monoclinic Ag$_{2}$Au$_{6}$InSb (C2) was studied in HSE06, where its calculated band gap equals 0.00 eV.

Within HSE06, tetragonal MgCoPd$_{2}$B (P4/mmm) is found to have a calculated band gap of 0.00 eV.

cubic TiRuRhTl (F-43m) (on the lattice of TiRuRhAl) was studied in HSE03, where its calculated band gap equals 0.00 eV.

trigonal Cs$_{2}$PtF$_{6}$ (P-3m1) (+2.25% shear strain between [1-100] and [11-20]) was studied in r2SCAN, where its calculated band gap equals 3.11 eV.

CuAsSe4 (I-4) was studied in PBEsol, where its calculated band gap equals 0.00 eV.

C20H28I2O4 (P21/c) was studied in vdW-DF3-opt2, where its calculated band gap equals 3.46 eV.

LaIr2AsSi (I4mm) was studied in rMS-RPBEl, where its calculated band gap equals 0.00 eV.

Within HSE06, tetragonal LaCuTiO$_{4}$ (P4/nmm) (at 9 GPa) is found to have a calculated band gap of 2.76 eV.

orthorhombic KIn$_{3}$I$_{4}$ (Cmmm) was studied in HSE06, where its calculated band gap equals 2.09 eV.

rhombohedral PbZnTe$_{2}$ (R3m) (+2% biaxial strain in the (0001) plane) was studied in r2SCAN+D3(BJ), where its calculated band gap equals 0.78 eV.

Sc6Zn6SnPb2 (C2/m) (at 9 GPa) was studied in r2SCAN, where its calculated band gap equals 0.00 eV.

Within DD-RSH-CAM, orthorhombic ordered Ga$_{0.25}$Al$_{0.75}$P$_{0.5}$Sb$_{0.5}$ (Amm2) (-2% uniaxial strain along [001]) is found to have a calculated band gap of 1.14 eV.

Within r2SCAN, La2Ni3MnGe4 (P-4m2) is found to have a calculated band gap of 0.00 eV.

cubic Zn$_{3}$CuO (Pm-3m) was studied in r2SCAN, where its calculated band gap equals 0.00 eV.

Within SCAN, orthorhombic LaSO (Cmce) (-1.2% biaxial strain in the (010) plane) is found to have a calculated band gap of 1.94 eV. In the lab, LaSO (Cmce) shows an optical gap of 2.56 eV (the onset of absorption within the sulphur pairs, at an unstated temperature, by diffuse reflectance, on a powder).

Sr2Ca2Sb2Se (I4/mmm) (on the lattice of Sr2Ca2Sb2S) was studied in PBEsol0, where its calculated band gap equals 1.92 eV.

trigonal ordered TiS$_{1.5}$Se$_{0.5}$ (P3m1) was studied in LDA (VWN), where its calculated band gap equals 0.00 eV.

Within HSE06@PBE, rhombohedral ordered Mg$_{0.5}$Zn$_{0.5}$S$_{0.5}$Se$_{0.5}$ (R3m) (-2% biaxial strain in the (10-10) plane) is found to have a calculated band gap of 2.98 eV.

tetragonal Cu$_{6}$AgAuZn$_{4}$ (I4/mmm) was studied in HSE06, where its calculated band gap equals 0.00 eV.

rhombohedral GaAl$_{3}$BN$_{5}$ (R3m) (on the lattice of InAl3BN5) was studied in HSE06, where its calculated band gap equals 3.68 eV.

orthorhombic TiCo$_{6}$Al$_{6}$ (Immm) (+2% biaxial strain in the (001) plane) was studied in BEEF-vdW, where its calculated band gap equals 0.00 eV.

Within HSE06, orthorhombic ordered PbSe$_{0.5}$S$_{1.5}$ (Pmc2$_{1}$) is found to have a calculated band gap of 0.50 eV.

tetragonal Hf$_{4}$CB (I4$_{1}$md) (on the lattice of Hf4CN) was studied in HSE06, where its calculated band gap equals 0.00 eV.

TiAl3-type Pd3In (I4/mmm) (+3.6% shear strain between [100] and [001]) was studied in r2SCAN+rVV10, where its calculated band gap equals 0.00 eV.